Simulation summary

FeCuGa2 [P4/mmm], +1.2% axial strain in the [001] direction; DFT (PBEsol); average volume per atom: 12.5 A^3/atom
TaSi [Cmmm]; LAK; average volume per atom: 15.9 A^3/atom
NbW3Se7Te [P3m1]; PBEsol+DMFT; largest persistent d-electron local moment in the paramagnet: 0.238 μB; instantaneous d-shell moment (maximum over sites): 1.711 μB; quasiparticle mass enhancement factor m*/mb: 1.119
MnPdPtO6 [P-31c], ferromagnetic order; revPBE0; magnetic moment: 0.33 Bohr magnetons per atom
AgCuAu3Sn3 [P3m1], -3% biaxial strain in the (10-10) plane; vdW-DF2; computed E_gap: 0.00 eV
PtMoSe4 [C2/m]; rVV10; electronic density of states near the Fermi level (within about 0.2 eV): 0.581 states/eV per atom; Hill shear modulus: 25.03 GPa; Young's modulus E in the Hill approximation: 64.33 GPa; Poisson's ratio (Hill): 0.285
CdAsP [C2], at 0.5 GPa; DFT (PBEsol); electronic density of states near the Fermi level (within about 0.2 eV): 0.310 states/eV per atom
Cd5Sn3 [P4/mmm]; DFT (PBEsol); electronic density of states near the Fermi level (within about 0.2 eV): 0.379 states/eV per atom
MoTa2W5 [Pm]; r2SCAN meta-GGA; avg. NN distance at the Mo site (8 neighbors): 2.765 Å
Nb2Ru3 [I4/mmm], on the lattice of V2Ru3; DFT-LDA; electronic density of states near the Fermi level (within about 0.2 eV): 0.997 states/eV per atom
CeRu2As2 [I4/mmm], +1% equibiaxial strain in (001); DFT (PBEsol); magnetic moment: 0.08 Bohr magnetons per atom [measured: unstrained CeRu2As2 (I4/mmm): saturation moment per atom 0.234 μB (powder, in a saturating field, along c, 2 K, high-field magnetisation along the easy axis)]
Ni5Pd [P4/mmm], ferromagnetic order; r2SCAN+rVV10; average volume per atom: 11.2 A^3/atom
PbZn4SSe4 [R3m]; DFT (PBEsol); electronic density of states near the Fermi level (within about 0.2 eV): 0.124 states/eV per atom
LuGa2Al2 [I4/mmm], +1% biaxial strain in the (001) plane; CHGNet 0.3.0 (machine-learned potential); average volume per atom: 19.0 A^3/atom
TiTaRe3 [Fmm2], -2.4% equibiaxial strain in (001); r2SCAN meta-GGA; a-axis length: 3.050 Å; b-axis length: 4.411 Å; cell parameter along the c axis: 22.36 Å; calculated density: 17.38 g/cm3; mean distance to the closest neighbouring atom: 2.673 Å; shortest Ta nearest-neighbour distance: 2.682 Å
Ta3AgAu [Fmm2], ordered Fmm2 structure; HSE06 hybrid DFT; computed E_gap: 0.00 eV